DFT results

* chalcopyrite AgGaS2 in I-42d, -0.75% uniaxial strain along [001]: GGA-PBEsol (remark: doubtful) average high-frequency dielectric constant 7.575, static refractive index n(0) averaged over directions 2.752 [experiment: unstrained AgGaS2 (I-42d): electronic permittivity 5.7 (optical reflectivity); unstrained AgGaS2 (chalcopyrite, I-42d): refractive index 2.4]
* Ca₃WO₆ in No. 12, +3% [100] uniaxial strain: AK13 average high-frequency dielectric constant 3.787, static refractive index n(0) averaged over directions 1.946
* CaHOBr in P63mc, on the lattice of SrHOBr: HLE16 average high-frequency dielectric constant 2.504, static refractive index n(0) averaged over directions 1.583, optical anisotropy Δn (ne − no) -0.004
* scheelite-type YVO4 in I41/a: r²SCAN average high-frequency dielectric constant 4.598, static refractive index n(0) averaged over directions 2.144, optical anisotropy Δn (ne − no) -0.093 [experiment: YVO4 (tetragonal, I41/amd): refractive index 2.1 (single crystal, average index), size of the birefringence 0.23 (single crystal, at 589 nm)]
* GaTaO₄ in No. 12: r²SCAN+D3(BJ) average high-frequency dielectric constant 3.948, static refractive index n(0) averaged over directions 1.987
* RbAgO2 in C2/c: AK13 average high-frequency dielectric constant 3.502, static refractive index n(0) averaged over directions 1.871
* MgZn₂Se₃ in No. 8: GGA-PBEsol average high-frequency dielectric constant 6.387, static refractive index n(0) averaged over directions 2.527
* CsNaPdH2 in I4mm, +1.5% biaxial strain in the (001) plane: r²SCAN (remark: doubtful) average high-frequency dielectric constant 6.308, static refractive index n(0) averaged over directions 2.511